Simulation summary

At the r²SCAN+rVV10 shifted to the HSE06 gap level, TlUTe2Cl (P21/m) shows a refractive index extrapolated to infinite wavelength of 2.64, a high-frequency relative permittivity of 6.95, a RI at 589 nm of 2.90, a Δn (long-wavelength limit) of 0.422, an optical anisotropy Δn (589 nm) of 0.455 and a lowest photon energy with direct absorption coefficient α_dir ≥ 1 μm⁻¹ of 1.82 eV.
At the r²SCAN shifted to the HSE06 gap + spin-orbit coupling level, Na2AcNpO6 (P2_1/c, No. 14) shows a refractive index extrapolated to infinite wavelength of 2.01, a high-frequency relative permittivity of 4.03, a RI at 589 nm of 2.08, a Δn (long-wavelength limit) of 0.013, an optical anisotropy Δn (589 nm) of 0.013 and a lowest photon energy with direct absorption coefficient α_dir ≥ 1 μm⁻¹ of 2.78 eV.
According to r²SCAN+U shifted to the HSE06 gap, Ti2O3 (C2/m, No. 12) has a refractive index extrapolated to infinite wavelength of 2.54, a high-frequency relative permittivity of 6.45, a RI at 589 nm of 2.93, a Δn (long-wavelength limit) of 0.208, an optical anisotropy Δn (589 nm) of 0.278 and a lowest photon energy with direct absorption coefficient α_dir ≥ 1 μm⁻¹ of 2.13 eV. Experimentally, Ti2O3 (R-3c) has an electronic permittivity of 31.2 (in the basal plane, IR reflectance oscillator fit).
At the r²SCAN shifted to the HSE06 gap + spin-orbit coupling level, YBi15Ti12O48 (P1, No. 1) shows a refractive index extrapolated to infinite wavelength of 2.40, a high-frequency relative permittivity of 5.75, a RI at 589 nm of 2.49, a Δn (long-wavelength limit) of 0.054, an optical anisotropy Δn (589 nm) of 0.065 and a Vd of 20.
According to r²SCAN+rVV10 shifted to the HSE06 gap, Cs2LiPaSe4 (P2/m, No. 10) has a refractive index extrapolated to infinite wavelength of 2.31, a high-frequency relative permittivity of 5.34, a RI at 589 nm of 2.54, a Δn (long-wavelength limit) of 0.215, an optical anisotropy Δn (589 nm) of 0.309 and a lowest photon energy with direct absorption coefficient α_dir ≥ 1 μm⁻¹ of 2.45 eV.
At the r²SCAN shifted to the HSE06 gap level, CeBiSe2F2 (R-3m, No. 166) shows a refractive index extrapolated to infinite wavelength of 2.55, a high-frequency relative permittivity of 6.52, a RI at 589 nm of 2.72, a Δn (long-wavelength limit) of 0.076, an optical anisotropy Δn (589 nm) of 0.070 and a lowest photon energy with direct absorption coefficient α_dir ≥ 1 μm⁻¹ of 3.51 eV.
According to r²SCAN+rVV10 shifted to the HSE06 gap, PbCd3Cl8 (R-3m, No. 166) has a refractive index extrapolated to infinite wavelength of 1.90, a high-frequency relative permittivity of 3.60, a RI at 589 nm of 1.94, a Δn (long-wavelength limit) of 0.065, an optical anisotropy Δn (589 nm) of 0.070 and a Vd of 31.
According to r²SCAN+U shifted to the HSE06 gap, β′-LiNiPO4 has a refractive index extrapolated to infinite wavelength of 1.73, a high-frequency relative permittivity of 2.98, a RI at 589 nm of 1.74, a Δn (long-wavelength limit) of 0.014, an optical anisotropy Δn (589 nm) of 0.013 and a Vd of 61. As measured, LiNiPO4 (Pnma) has a refractive index of 1.709 (single crystal, at 632.8 nm, middle principal value, Brewster angle).
At the r²SCAN+rVV10 shifted to the HSE06 gap level, Mg3SnBr8 (R-3m) shows a refractive index extrapolated to infinite wavelength of 1.98, a high-frequency relative permittivity of 3.92, a RI at 589 nm of 2.05, a Δn (long-wavelength limit) of 0.069, an optical anisotropy Δn (589 nm) of 0.079 and a Vd of 19.
At the r²SCAN shifted to the HSE06 gap + spin-orbit coupling level, PbPdCl4 (I-4m2, No. 119) shows a refractive index extrapolated to infinite wavelength of 2.09, a high-frequency relative permittivity of 4.37, a RI at 589 nm of 2.19, a Δn (long-wavelength limit) of 0.204, an optical anisotropy Δn (589 nm) of 0.223 and a lowest photon energy with direct absorption coefficient α_dir ≥ 1 μm⁻¹ of 2.93 eV.
At the r²SCAN shifted to the HSE06 gap level, BaTiGe3O9 (P-6c2, No. 188) shows a refractive index extrapolated to infinite wavelength of 1.79, a high-frequency relative permittivity of 3.21, a RI at 589 nm of 1.82, a Δn (long-wavelength limit) of 0.031, an optical anisotropy Δn (589 nm) of 0.037 and a Vd of 36. In the lab, BaTiGe3O9 (hexagonal, benitoite-like superstructure) shows a refractive index of 1.838 (single crystal, at 589 nm, in the basal plane, 298 K, quenched).
At the r²SCAN shifted to the HSE06 gap level, Na3In3RhO8 (R-3m, No. 166) shows a refractive index extrapolated to infinite wavelength of 2.02, a high-frequency relative permittivity of 4.09, a RI at 589 nm of 2.15, a Δn (long-wavelength limit) of 0.195, an optical anisotropy Δn (589 nm) of 0.035 and a lowest photon energy with direct absorption coefficient α_dir ≥ 1 μm⁻¹ of 1.74 eV.
According to r²SCAN+rVV10 shifted to the HSE06 gap, Fr2LiSbBr6 (Fm-3m, No. 225) has a refractive index extrapolated to infinite wavelength of 2.07, a high-frequency relative permittivity of 4.28, a RI at 589 nm of 2.19, a Vd of 11, a lowest photon energy with direct absorption coefficient α_dir ≥ 1 μm⁻¹ of 3.46 eV and a calculated onset–gap separation (E_onset − E_gap) of 0.46 eV.
According to r²SCAN shifted to the HSE06 gap, SrSc(PO4)2 (C2/m, No. 12) has a refractive index extrapolated to infinite wavelength of 1.81, a high-frequency relative permittivity of 3.28, a RI at 589 nm of 2.01, a Δn (long-wavelength limit) of 0.433, an optical anisotropy Δn (589 nm) of 0.833 and a lowest photon energy with direct absorption coefficient α_dir ≥ 1 μm⁻¹ of 2.48 eV.
According to r²SCAN+rVV10 shifted to the HSE06 gap, LaGaSe2 (Cm, No. 8) has a refractive index extrapolated to infinite wavelength of 3.34, a high-frequency relative permittivity of 11.2, a RI at 589 nm of 4.28, a Δn (long-wavelength limit) of 0.331, an optical anisotropy Δn (589 nm) of 0.390 and a lowest photon energy with direct absorption coefficient α_dir ≥ 1 μm⁻¹ of 1.56 eV.
According to r²SCAN shifted to the HSE06 gap, K3Mg2ZnF9 (P-3m1, No. 164) has a refractive index extrapolated to infinite wavelength of 1.43, a high-frequency relative permittivity of 2.03, a RI at 589 nm of 1.43, a Δn (long-wavelength limit) of 0.000, an optical anisotropy Δn (589 nm) of 0.000 and a Vd of 120.